First-principles data

According to PBE, HgZnS2 in R3m has a wavenumber of the lowest-lying optical phonon at the Brillouin zone centre (negative if imaginary) of 40.56 cm⁻¹.
At the PBE+D3(BJ) level, Ge2CO2 in No. 119 (-2.4% biaxial strain in the (001) plane, other dimensions held) (remark: without LO-TO splitting) shows a highest phonon wavenumber at q = 0 (without LO–TO splitting) of 813 cm⁻¹.
At the PBE level, Rb2VPAs in No. 71 shows a Fermi-level density of states of 0.423 states/eV per atom, a spin polarization around the Fermi energy of 24.44 % and a largest local spin magnetic moment μ_spin of 1.768 Bohr magnetons.
According to PBE, vanadium(IV) oxide(B) has a calculated Eg of 0.00 eV. Measurements on VO2 (C2/m) find a band gap of 0.6 eV (give or take 0.1, in a phase that strain holds, at an unstated temperature, by infrared spectroscopy and ellipsometry, on a twinned crystal).
According to TPSS, cubic barium dichloride in No. 225 has a K0 of 29 GPa. In the lab, BaCl2 (Pnma) shows a bulk modulus of 47.2 GPa.
At the LDA level, a nanosheet of GeSb2S4 (remark: doubtful) shows an E_vac − E_VBM of 6.21 eV.
At the r2SCAN level, ordered Si0.5Ge0.5 in No. 156 (+1% biaxial strain in the (10-10) plane) shows an atomic volume of 21.7 Å3/atom.
According to mBJ, Zn2SnGeO6 in R3 has a hole effective mass (harmonic mean over directions) of 2.778 m_e.
At the PBE level, sodium tantalum oxide (NaTaO3) in No. 148 shows a calculated Eg of 4.78 eV. Experimentally, NaTaO3 (perovskite, Pnma) has a band gap of 4.0 eV (powder, diffuse reflectance).
According to r2SCAN, Cd4ZnS3Se2 in No. 160 (+0.8% biaxial strain in the (0001) plane) has an electron effective mass m* of 0.13 m_e.
At the PBEsol level, NiFe in No. 59 (-2% biaxial strain in the (001) plane) shows a longest Fe–neighbour distance in the first coordination sphere of 2.628 Å and a lattice strain Δd/d0 of the (001) planes of 2.005 %.
According to RPBE, BaSrHf2O6 in No. 123 (-1.6% biaxial strain in the (110) plane) (remark: doubtful) has a hole effective mass (harmonic mean over directions) of 1.281 m_e.
At the HSE06@PBE level, ordered W0.75Mo0.25O3 in No. 25 (+1.5% biaxial strain in the (100) plane) shows a calculated Eg of 1.98 eV.
According to PBEsol, Ga5AlN6 in No. 8 (+1.6% biaxial strain in the (010) plane) has a cell parameter a of 10.67 Å, a unit-cell parameter b of 3.140 Å, a lattice parameter c of 9.091 Å, a calculated density of 5.540 g/cm³, an average nearest-neighbor distance of 1.940 Å and a min. Al–1NN distance of 1.911 Å.
According to HSE06, ordered In1.5Ga0.5O3 in No. 146 (-2.4% biaxial strain in the (0001) plane, other dimensions held) has a calculated smallest valence-to-conduction band gap at the same k-point of 3.475 eV.
According to PBEsol+U, cubic SrTiO3 in Pm-3m has an electron effective mass m* of 0.60 m_e. When SrTiO3 (Pm-3m) is measured, the electron mass is 1.3 m_e (density-of-states, degenerate n-type, Schottky barrier tunnelling).
According to PBE+D3, AgO4I in No. 121 (+2.4% biaxial strain in the (001) plane) has an E_strain of 4.818 meV per atom and an average in-plane stress (σxx + σyy)/2 (tensile > 0) of 1.822 GPa.
According to MACE-MPA-0 (machine-learned potential), Fe2CoPd in P4/mmm has an atomic volume of 12.9 Å3/atom.
According to r2SCAN, Si5C in I-4m2 (+1% uniaxial strain along [001]) has an atomic volume of 16.6 Å3/atom.
According to PBEsol, La2InAl2Sb in No. 44 has a formation enthalpy of -0.58 eV/atom.
At the PBEsol level, a nanosheet of ordered W0.5Mo0.5S2 (-1.5% uniaxial strain along a shortest lattice vector) shows an E_vac − E_VBM of 5.83 eV.
According to MACE-MPA-0 (machine-learned potential), Mg2SnGeO6 in R3 has a G_Hill of 85.04 GPa, an E_VRH of 216.2 GPa, a stiffness matrix element C11 of 282.3 GPa, a stiffness matrix element C12 of 114.7 GPa, a stiffness matrix element C13 of 86.11 GPa and a stiffness matrix element C33 of 280.4 GPa.
At the AM05 level, low cristobalite (silicon dioxide) (+6.75% shear strain between [001] and [100]) shows a calculated smallest valence-to-conduction band gap at the same k-point of 5.735 eV. Experimentally, unstrained SiO2 (P42/mnm) has an optical gap of 8.75 eV (single crystal, 290 K, optical absorption threshold).
According to PBE, InGa4AlAs6 in No. 156 has a calculated smallest valence-to-conduction band gap at the same k-point of 0.218 eV.
According to vdW-DF2, Ba2BiTaO6 in No. 148 (-2% biaxial strain in the (0001) plane) has a hole effective mass (harmonic mean over directions) of 0.463 m_e, an E_strain of 9.057 meV per atom and an average in-plane stress (σxx + σyy)/2 (tensile > 0) of -4.225 GPa.
According to PBEsol, Pt6PbSi2 in P-6 (on the lattice of Pt6GeSi2) has a DOS within ~0.2 eV of EF of 0.172 states/eV per atom.
At the PBE level, ordered MgSe0.75S0.25 in No. 221 (+1.2% shear strain between [001] and [110]) (remark: without LO-TO splitting) shows a highest phonon wavenumber at q = 0 (without LO–TO splitting) of 229 cm⁻¹.
At the r2SCAN level, Mg3HgS4 in P3m1 (on the lattice of Cd3HgS4) shows an average nearest-neighbor distance of 2.541 Å and an average Mg-site bond length (4 nearest neighbors) of 2.534 Å.
At the PBE level, Cu3Au-type Ni3Mn shows a cell parameter a of 3.566 Å, a calculated density of 8.461 g/cm³ and an average nearest-neighbor distance of 2.521 Å. Experiment gives it a = 3.59 Å (L1_2).
At the LAK level, Ba2YNbO6 in Fm-3m (-1% biaxial strain in the (111) plane) shows an E_strain of 2.710 meV per atom and an average in-plane stress (σxx + σyy)/2 (tensile > 0) of -2.647 GPa.
At the TPSS level, L12 Cu3Ag (-2% biaxial strain in the (001) plane) shows a calculated Eg of 0.00 eV.
At the PBE level, Mn3GeC in No. 221 shows a magnetization M of 0.58 Bohr magnetons per atom.